Simulation summary

When Zr3TiN (Pm-3m) is calculated with LDA, the V/N is 17.1 Å^3/atom.
We ran vdW-DF-cx on LaYTa2O8 (P2) and found that its V/N is 12.9 Å^3/atom.
We ran r²SCAN+rVV10 on HfSe3 (P21/m) and found that its V/N is 23.6 Å^3/atom.
We ran HSE06 on In4Ga2P3As3 (P3m1) (at 1 GPa) and found that its V/N is 24.9 Å^3/atom.
When MnSiO3 (R-3) (+1.6% (0001) biaxial strain) is calculated with HISS, the V/N is 9.6 Å^3/atom. As measured, unstrained MnSiO3 (P-1) has a volume of 11.60 Å³/atom (diffraction).
When PdSnS2 (R-3m) is calculated with BLYP, the V/N is 20.9 Å^3/atom.
We ran r2SCAN on Sc2PtAg (P4/mmm) and found that its V/N is 18.7 Å^3/atom.
We ran PBEsol on CdZn3SeTe3 (Amm2) and found that its V/N is 28.0 Å^3/atom.
We ran PBEsol on D022 NbAl3 and found that its V/N is 15.7 Å^3/atom.
We ran PBEsol on zircon-type LuVO4 (I41/amd) and found that its V/N is 12.7 Å^3/atom. In the lab, LuVO4 (I41/amd) shows a volume of 12.80 Å³/atom (298 K, diffraction).
We ran HSE06 on NbPd2Pt (P4/mmm) and found that its V/N is 15.3 Å^3/atom.
When CsRbTe (F-43m) is calculated with r2SCAN, the V/N is 56.5 Å^3/atom.
When RbH (Pm-3m) is calculated with r2SCAN, the V/N is 22.7 Å^3/atom. Experiment gives RbH (Fm-3m) a volume of 27.35 Å³/atom (298 K, diffraction).
When Mg2B (P-3m1) is calculated with HSE06, the V/N is 15.8 Å^3/atom.
When ZrTi2Se6 (R-3) is calculated with r²SCAN+D3(BJ)-ATM, the V/N is 23.3 Å^3/atom.
When ordered TlCl0.4Br0.6 (C2/m) is calculated with PBEsol, the V/N is 33.8 Å^3/atom.